Task: estimate the r²SCAN result for ZnSb2O6 [P42/mnm].
Answer: bulk modulus 197 GPa

Q: What does r2SCAN+rVV10 give for a (11-20) slab of sudburyite (palladium monoantimonide) [P63/mmc, no. 194]?
A: The surface energy is 1.02 J/m².

Q: What does r2SCAN+rVV10 give for Au1 K1 S1 [Cmcm, no. 63]?
A: The net magnetization is 0.00 μB per atom.

Q: What does HSE give for a neutral oxygen vacancy defect in Ag1 K1 O6 P2 [P21/c, no. 14] (O-rich)?
A: The formation energy E_f is 3.62 eV.

Task: estimate the r²SCAN result for Ga1 Ge5 Hf1 Mn6 [P6mm, no. 183].
Answer: heat of formation -0.25 eV per atom

Task: estimate the r²SCAN result for Cu1 Sc2 Si2 [P4/mbm, no. 127].
Answer: heat of formation -0.69 eV per atom

Q: What does r2SCAN+rVV10 give for Pb31 Se32 Sn1 [Pm-3m, no. 221]?
A: The average volume per atom is 28.9 Å³/atom.

Q: What does r²SCAN give for Os1 Pd40 Sn8 Y7 [I4/mmm, no. 139] (no spin)?
A: The average volume per atom is 17.8 Å³/atom.

Q: What does r²SCAN give for a (201)-oriented Ge1 Mn1 Tm1 surface [Pnma, no. 62]?
A: The work function Φ is 3.70 eV.

Q: What does r2SCAN+rVV10 give for Ag1 Se4 Sn3 [Cmmm, no. 65]?
A: The modulus of rigidity (G) is 23 GPa and the Young's modulus of elasticity is 61 GPa.

Task: estimate the r²SCAN result for Cu3 S4 Ti1 [P-43m, no. 215].
Answer: bulk modulus 39 GPa

Q: What does r²SCAN give for a neutral lanthanum vacancy defect in La3 O6 Y1 [R-3, no. 148] (La-rich)?
A: The formation energy E_f is 12.74 eV.

Task: estimate the HSE result for Li2 S3 Sn1 [C2/c, no. 15].
Answer: calculated Eg (direct) 2.35 eV
In the lab, it shows a band gap of 2.38 eV.

Q: What does DD-RSH-CAM with spin-orbit coupling give for Cd1 Mg2 S4 Zn1 [I-42m, no. 121]?
A: The calculated band gap is 4.27 eV.

Task: estimate the HSE result for Gd2ZrO5 [P21/c].
Answer: heat of formation -3.56 eV per atom

Q: What does r²SCAN give for S1 Sb1 Sc2 [Pnma, no. 62] (face: (1 0 1))?
A: The surface energy of the most stable (101) termination is 0.92 J/m².